DFT results

Compound  Symmetry  System  expt.  Method  Remark  Result
ZrVPt₄Ga₂  No. 187  1 + 1 superlattice  -  LDA  -  calculated band gap 0.0 eV
ScCu₂Ag₂Sn  No. 44  1 + 1 superlattice  -  PET-OMat-S (machine-learned potential)  -  volume 18 Å³ per atom
ordered RhAl₀.₅Ga₀.₅  No. 225  1 + 1 superlattice  -  r2SCAN  -  calculated band gap 0.0 eV
GdYRu₂Pd₂  No. 44  1 + 1 superlattice  -  PET-OMat-S (machine-learned potential)  -  bulk modulus 137 GPa
Sr2Ni4GaGe  P21/m  2 + 2 superlattice  -  PBEsol  doubtful: the average over energy may be far from the value at the Fermi level itself, and can even change the other way  density of states within about 0.4 eV of the Fermi level 0.490 states/eV per atom
TaMoCoRh  No. 47  -  -  r²SCAN+rVV10  -  density of states within about 0.4 eV of the Fermi level 0.816 states/eV per atom
Ba₈PbGeP₂  No. 123  1 + 1 superlattice  -  HSEsol  -  density of states within about 0.4 eV of the Fermi level 0.467 states/eV per atom
Zr4SiGe  P4/mbm  2 + 2 superlattice  -  PET-OMat-S (machine-learned potential)  -  bulk modulus 122 GPa
MgLa₂N₂  No. 139  -  -  r2SCAN  -  density of states within about 0.4 eV of the Fermi level 0.336 states/eV per atom
La₄MgAgPb₂  No. 123  3 + 3 superlattice  -  HSE06  -  volume 31 Å³ per atom
SrZn₂Bi₂  No. 139  -  -  PET-OMat-S (machine-learned potential)  -  bulk modulus 44 GPa
LiCuAl2Se2S2  C2  1 + 1 superlattice  -  r²SCAN+D4  -  calculated band gap 2.5 eV
Hf₂WAl₂Ga  No. 12  -  -  rMS-RPBEl  -  volume 17 Å³ per atom
NaSrHgBi  F-43m  -  -  mBJ  -  hole mass (harmonic mean over directions) 0.267 m_e
TlAlPAs  No. 25  -  -  r2SCAN  -  lattice constant a 4.119 Å; lattice constant b 4.137 Å; lattice constant c 11.74 Å; density 5.598 g/cm³; mean distance to the nearest neighbour 2.498 Å; mean distance from As to its 4 nearest neighbours 2.524 Å
Hf₂TaWSi₂  No. 31  2 + 2 superlattice  -  SG4  -  density of states within about 0.4 eV of the Fermi level 0.266 states/eV per atom
D023 zirconium trialuminide  -  -  volume 17.26 Å³/atom (diffraction)  PET-OMat-S (machine-learned potential)  -  volume 17 Å³ per atom
La2MnRh2  Immm  -  -  r2SCAN  -  formation energy -0.6 eV per atom
K2BrCl  P4/mmm  1 + 1 superlattice  -  r2SCAN  -  mean electronic relative permittivity 2.344; long-wavelength refractive index (mean over directions) 1.531; birefringence (extraordinary less ordinary index) -0.002
CoRuNiAl  P4/nmm  1 + 1 superlattice  -  r2SCAN  doubtful: it includes the strain energy of another functional's geometry  formation energy -0.2 eV per atom
CuAlBr₄ (copper(I) tetrabromoaluminate)  No. 82  -  -  revTPSS  doubtful: it includes the strain energy of another functional's geometry  formation energy -0.9 eV per atom
ZrTa₃Al₂  No. 42  -  -  r2SCAN  -  density 10.64 g/cm³; mean distance to the nearest neighbour 2.699 Å; lattice constant a 5.182 Å; lattice constant b 9.181 Å; lattice constant c 9.026 Å; mean distance from Al to its 10 nearest neighbours 2.725 Å
MgCdTeSe  P4/mmm  1 + 1 superlattice  -  r2SCAN  -  calculated band gap 0.0 eV
Zr2SiGe3  Amm2  -  -  PBEsol  -  volume 17 Å³ per atom